[PBEsol] β-Bi2Pd: D(E) averaged from about 0.2 eV below to about 0.2 eV above EF = 0.439 states/eV per atom
[GFN1-xTB (tight binding)] Si8CGe7 in C2, -0.75% biaxial strain in the (001) plane: computed energy gap = 0.26 eV
[PBE] D019 Ti3Al, -1.5% biaxial strain in the (0001) plane: volume = 16.3 A^3/atom; vs observed: unstrained Ti3Al (P63/mmc): volume = 16.72 Å³/atom (300 K, diffraction)
[PBEsol] SiC in P3m1, No. 156, +2% uniaxial strain along [0001]: lowest ω_opt(Γ) (< 0 if imaginary) = 162.1 cm⁻¹, mean clamped-ion dielectric constant = 7.221, long-wavelength index of refraction (isotropic average) = 2.687, double refraction (ne − no) = 0.074; vs observed: unstrained SiC (4H, P63mc): refractive index = 2.7 (298 K); unstrained SiC (phase not stated): electronic permittivity = 6.7 (table mostly at 300 K), size of the birefringence = 0.043 (visible)
[r²SCAN+rVV10] WReSe4, sheet: work function = 4.90 eV
[r2SCAN] LiYF4 in R-3m, No. 166 (remark: doubtful: it includes the strain energy of another functional's geometry): ΔHf = -3.91 eV/atom
[rigid-ion Morse (force field)] ordered Ba0.5Sr0.5ZrO3 in Pmm2, No. 25, -3% uniaxial strain along [001] (remark: doubtful): E(ε) − E(0) = 16.91 meV per atom, σ_uniaxial (tensile > 0) = -13.09 GPa
[r2SCAN] ordered PtGe0.5Si0.5 in Pmn21, No. 31: D(E) averaged from about 0.2 eV below to about 0.2 eV above EF = 0.233 states/eV per atom
[HSEsol] LuAlO3 in R-3c: computed minimum direct band gap = 6.835 eV
[LDA] WNiAl2 in Fm-3m, No. 225, on the lattice of NbNiAl2: D(E) averaged from about 0.2 eV below to about 0.2 eV above EF = 0.822 states/eV per atom, mean Fermi speed = 3.677 10⁵ m/s, maximum spin magnetic moment on a single atom = 0.000 μ_B
[PBEsol] MoCSi in I4mm, +0.8% biaxial strain in the (001) plane (remark: without LO-TO splitting): highest phonon wavenumber at q = 0 (without LO–TO splitting) = 457 cm⁻¹
[PBE] InVTe4 in P21/m, No. 11, no spin (remark: doubtful: it includes the strain energy of another functional's geometry): energy relative to the ferromagnetically initialized configuration = 271.3 meV per V atom
[mBJ] LiMnAsO4 in I-4, No. 82: net magnetic moment μ = 0.71 μ_B/atom
[PBEsol] Co3Au3Sn2 in P-6m2, No. 187, -1.5% biaxial strain in the (0001) plane: cell parameter a = 5.708 Å, cell parameter along the c axis = 4.359 Å, volumetric mass density = 13.57 g/cm³, avg. NN distance rNN = 2.713 Å, shortest Sn nearest-neighbour distance = 2.685 Å, distance from tin to the furthest atom in its first coordination sphere = 2.855 Å
[rVV10] VFeP2S6 in C2, +2% biaxial strain in the (001) plane: cell parameter a = 5.964 Å, b = 10.68 Å, cell parameter along the c axis = 6.591 Å, volumetric mass density = 2.989 g/cm³, avg. NN distance rNN = 2.156 Å, shortest S nearest-neighbour distance = 2.059 Å
[HSE06] BaSc2ZrO6 in P21/c, No. 14: computed minimum direct band gap = 4.701 eV